magnesium nickel fluoride (Mg3Ni2F12) (R3); r2SCAN+U; atomic volume: 11 Å³ per atom
cobalt fluoride (Co3F8) (Cmmm); DFT-r2SCAN; atomic volume: 12 Å³ per atom
YSb2O4Cl (P4/mmm); DFT-r2SCAN; atomic volume: 16 Å³ per atom
rock-salt NbC (Fm-3m); DFT-r2SCAN; atomic volume: 11 Å³ per atom; vs lab value: volume = 11.16 Å³/atom (diffraction)